DFT results

B7N4P3 (I-4m2); r2SCAN+rVV10; volume: 8.1 Å³/atom
SrLuZn2Si2 (P-3m1); MACE-MPA-0 (machine-learned potential); volume: 21.1 Å³/atom
YLaO3 (P3m1), (3,3) superlattice; r2SCAN; volume: 15.0 Å³/atom
VCu2NaSe4 (P-42m); HSE06; volume: 28.5 Å³/atom
Ga2Sc2LuN5 (R-3m); PET-OMAD-S (machine-learned potential); volume: 10.8 Å³/atom
InMnAgTe3 (P1), +1.5% biaxial strain parallel to (100); r2SCAN; volume: 33.6 Å³/atom
Ca2ScRuO6 (Fm-3m); HSE06 (remark: not the ground state); volume: 12.2 Å³/atom
ScLiK2I2Br4 (I4/m), -1.5% biaxial strain parallel to (110); PBEsol; volume: 30.3 Å³/atom
ZnSrSeO5 (C2/c); r2SCAN+D3(BJ)-ATM; volume: 12.1 Å³/atom
Sn2ReHfS8 (C2/m); HSEsol+SOC; volume: 22.1 Å³/atom
Ge3Si2C (P3m1), +1.6% biaxial strain in the (11-20) plane; PET-OMat-S (machine-learned potential); volume: 19.0 Å³/atom
Ca4SeTe3 (Cmmm), +1.5% strain applied along the [010] axis; r2SCAN; volume: 31.2 Å³/atom
SnZn2Ca (Fm-3m); r2SCAN; volume: 21.1 Å³/atom
Al2Co2Ge (P-3m1); LDA; volume: 12.9 Å³/atom
W2TaN3 (Cm); r2SCAN+D3(BJ); volume: 10.3 Å³/atom
α-GeTe (R3m); PBEsol; volume: 26.0 Å³/atom; vs measured: GeTe (Fm-3m): volume 26.81 Å³/atom (diffraction)